trigonal TiS2 [#164]
functional: r2SCAN
atomic volume: 20.2 Å³/atom
measured: volume = 18.96 Å³/atom (diffraction)

tetragonal Fe6Ga2C [#123]
functional: r2SCAN
atomic volume: 11.6 Å³/atom

tetragonal YPt2Si2 [#129]
functional: r2SCAN+rVV10
atomic volume: 17.0 Å³/atom

FeGaTeO6 [P-31c]
functional: r2SCANh
atomic volume: 10.4 Å³/atom

tetragonal Fe3Ni4 [#139]
functional: r2SCAN
atomic volume: 11.2 Å³/atom

tetragonal NiAuIn4 [#123]
functional: r2SCAN
atomic volume: 21.4 Å³/atom

cubic SiAs4Te8 [#216]
functional: r2SCAN+rVV10
atomic volume: 30.9 Å³/atom

NASICON-type TlTi2(PO4)3
functional: HSE06
atomic volume: 13.2 Å³/atom